formula, symmetry, case, measured, theory, remark, result
rhombohedral BNT, R3, "(0001) biaxial strain, ε = +1.2%", -, r²SCAN, -, strain normal to the (0001) plane -0.653 %
orthorhombic intermetallic TaNiPd, Pmmn, -, -, WC, -, computed band gap 0.0 eV
Sc3RuGa3Ge2, P-62m, -, -, MACE-MPA-0 (machine-learned potential), -, bulk modulus 97 GPa
monoclinic Cu2HgSiSeS2Te, Cm, uniaxially strained by +3% along [001], -, HSE06, -, lattice constant a 8.168 Å; lattice constant b 7.953 Å; lattice constant c 6.957 Å; density 5.729 g/cm³; mean distance to the nearest neighbour 2.324 Å; shortest distance from S to its first shell of neighbours 2.154 Å
monoclinic titanium niobium molybdenum carbide Ti2NbMoC3, Cm, -, -, r²SCAN, -, density of states within about 0.2 eV of the Fermi level 0.395 states/eV per atom
hexagonal lutetium lithium oxide LuLiO2, P63/mmc, -, -, MACE-MPA-0 (machine-learned potential), -, elastic constant C44 1.55 GPa; Poisson's ratio (Hill average) 0.389
Pb2MgZnTe4, Pmmm, -, -, BLYP, doubtful: it includes the strain energy of another functional's geometry, formation energy -0.4 eV per atom
rhombohedral cesium lutetium scandium telluride Cs2LuScTe4, R-3m, -, -, GGA-PBEsol, -, computed band gap 0.8 eV
LuSbO4, I41/amd, -, -, HSE06, -, formation energy -2.3 eV per atom
tetragonal barium indium oxide BaIn2O4, I4/mmm, -, -, rev-vdW-DF2, -, bulk modulus 107 GPa
rhombohedral MgZn6S6Se, R3m, -, -, PET-OMat-S (machine-learned potential), -, volume 21 Å³ per atom
EuMg5, C2/m, -, -, MACE-MPA-0 (machine-learned potential), doubtful: it relaxed to a cell whose proportions differ from the given one's by over 8%, lowest optical phonon at the zone centre (negative if imaginary) 60.20 cm⁻¹
orthorhombic intermetallic Ni3Li3Ga2, Pmmm, -, -, r²SCAN, -, density of states within about 0.2 eV of the Fermi level 0.393 states/eV per atom
tetragonal intermetallic CoAu2Ni2, I4mm, lattice fixed to that of CoPd2Ni2, -, r²SCAN, -, magnetic moment 0.5 μB per atom
monoclinic zirconium tantalum carbide Zr3TaC2, Pm, -, -, r2SCAN+rVV10, doubtful: it includes the strain energy of another functional's geometry, energy relative to the P-3m1 order -0.163 meV/atom
V4AuAlGe2, P-6m2, -, -, HSE06, -, volume 14 Å³ per atom
MnCo2Ge, Fm-3m, "+2% biaxial strain in the (111) plane, other dimensions held", "unstrained MnCo2Ge (L21 Heusler, Fm-3m): band gap = 0 eV (metallic, no gap)", HISS, -, computed band gap 0.0 eV
Mo2CAs, Pmm2, -, -, MACE-MPA-0 (machine-learned potential), doubtful: it relaxed to a cell whose proportions differ from the given one's by over 8%, bulk modulus 218 GPa
CoAl2Ge2, C2/m, -, -, MACE-MPA-0 (machine-learned potential), -, shear modulus (Hill average) 33.75 GPa; Young's modulus (Hill average) 91.14 GPa; Poisson's ratio (Hill average) 0.350; longitudinal speed of sound in a polycrystal 5.169 km/s; transverse speed of sound in a polycrystal 2.481 km/s; elastic Debye temperature 332.1 K
trigonal SiP2O6F2, P-3, -, -, r2SCAN+D3(BJ), -, density 3.027 g/cm³; mean distance to the nearest neighbour 1.535 Å; lattice constant a 4.728 Å; lattice constant c 6.349 Å; mean distance from the Si site to its 6 nearest neighbours 1.761 Å
monoclinic rubidium silver hafnium telluride Rb2Ag2HfTe4, C2/m, -, -, GGA-PBEsol, -, volume 31 Å³ per atom
Ca3PbSn2O9, P-3m1, -, -, HSE06, -, density 5.757 g/cm³; mean distance to the nearest neighbour 2.134 Å; lattice constant a 5.722 Å; lattice constant c 7.212 Å; mean distance from the Ca site to its 12 nearest neighbours 2.874 Å
NbCl5, P63/mmc, -, NbCl5 (C2/m): volume = 26.79 Å³/atom (diffraction), HSE06+D3, doubtful: two programs disagree under rev-vdW-DF2, volume 33 Å³ per atom
LuNi3Si2, P6/mmm, "+1.5% biaxial strain in the (0001) plane, other dimensions held", -, PET-OMAD-S (machine-learned potential), -, "energy relative to the unstrained cell 5.828 meV/atom; mean in-plane stress, positive in tension 4.531 GPa"
monoclinic intermetallic TaW7, C2/m, -, -, HSE06, -, volume 16 Å³ per atom
triclinic C10H24Cu2N4O8, P-1, -, -, rev-vdW-DF2+U, not the ground state; doubtful, hole mass (harmonic mean over directions) 3.044 m_e
tetragonal intermetallic V3Pd2Pt, P4/mmm, -, -, MS-PBEl, -, formation energy -0.4 eV per atom
hexagonal arsenic monoselenide, P63/mmc, at 4.5 gigapascals, -, r2SCAN+D3(BJ), -, mean Fermi velocity 6.161 10⁵ m/s; enthalpy relative to the Cmc21 structure 324.0 meV/atom
rhombohedral zirconium(IV) telluride, R-3m, -, -, r2SCAN+D3(BJ), -, elastic constant C13 8.94 GPa; elastic constant C33 34.44 GPa; elastic constant C44 4.64 GPa; Poisson's ratio (Hill average) 0.280
monoclinic Y2WMoSi2C, Cm, -, -, r²SCAN, -, volume 18 Å³ per atom
trigonal AcFeO6Br, P312, lattice fixed to that of AcFeO6I, -, HSE12, doubtful, largest spin moment on one atom 2.133 μB
BaPtGe, P213, -3% biaxial strain in the (001) plane, unstrained BaPtGe (P213): volume = 25.59 Å³/atom (diffraction), GGA-PBEsol, -, volume 25 Å³ per atom